PET-MAD-S 1.6 (machine-learned potential) run on LiAgH₃ [No. 161] finished: bulk elastic modulus = 48 GPa
MACE-MPA-0 (machine-learned potential) run on HfSn₂SiO₈ [No. 65] finished: bulk elastic modulus = 196 GPa
PET-MAD-S 1.6 (machine-learned potential) run on Ga₅PAs₃Sb [No. 8] finished: bulk elastic modulus = 62 GPa
PET-OMAD-S (machine-learned potential) run on HfWN₂ [No. 8] finished: bulk elastic modulus = 289 GPa
MACE-MPA-0 (machine-learned potential) run on YLuAl₂O₆ [No. 164] finished: bulk elastic modulus = 172 GPa
PBEsol+SOC run on body-centered cubic sodium finished: bulk elastic modulus = 8 GPa [measured: bulk modulus 6.6 GPa (isothermal)]
rev-vdW-DF2 run on palladium finished: bulk elastic modulus = 182 GPa [measured: bulk modulus 176 GPa (polycrystal)]
SevenNet-l3i5 (machine-learned potential) run on Zn4STe3 [Pmm2] finished: bulk elastic modulus = 49 GPa
rVV10 run on B32 LiCd finished: bulk elastic modulus = 36 GPa
r²SCAN run on SiSn [No. 186] finished: bulk elastic modulus = 64 GPa
GGA-PBE run on Ba₂NbTiO₆ [No. 123] finished: bulk elastic modulus = 164 GPa
PET-OMAD-S (machine-learned potential) run on calcium fluoride [No. 225] finished: bulk elastic modulus = 83 GPa [measured: bulk modulus 84 GPa]
EAM (force field) run on FePtNi₂ [No. 166] finished: bulk elastic modulus = 162 GPa
SevenNet-l3i5 (machine-learned potential) run on GaAlAsSb [R3m] finished: bulk elastic modulus = 52 GPa
GGA-PBEsol run on rock-salt gallium(III) nitride finished: bulk elastic modulus = 232 GPa [measured: bulk modulus 208 GPa (NaCl type, bulk material, high-pressure phase, high-pressure X-ray diffraction)]
MACE-MPA-0 (machine-learned potential) run on TaSbO₅ [No. 6] (remark: doubtful) finished: bulk elastic modulus = 183 GPa
GGA-PBEsol run on rutile MgF2 [P42/mnm] finished: bulk elastic modulus = 98 GPa [measured: bulk modulus 100.93 GPa (rutile, polycrystal, 298 K, adiabatic, ultrasonic pulse)]
PET-OMAD-S (machine-learned potential) run on TaMo3N4 [P2/m] finished: bulk elastic modulus = 340 GPa
SevenNet-l3i5+D3(BJ) (machine-learned potential) run on Al₄As₃P [No. 156] finished: bulk elastic modulus = 79 GPa
GGA-PBEsol run on Ti₃Al₃C₅ [No. 194] finished: bulk elastic modulus = 212 GPa
GGA-PBEsol run on ScH₂F [No. 123] finished: bulk elastic modulus = 58 GPa
MACE-MPA-0 (machine-learned potential) run on Lu2IrCoC2 [Pmmm] finished: bulk elastic modulus = 158 GPa
PET-OMat-S (machine-learned potential) run on TiTa₂Nb₂N₅ [No. 166] finished: bulk elastic modulus = 279 GPa
SevenNet-0 (machine-learned potential) run on TiMoCN [No. 160] finished: bulk elastic modulus = 260 GPa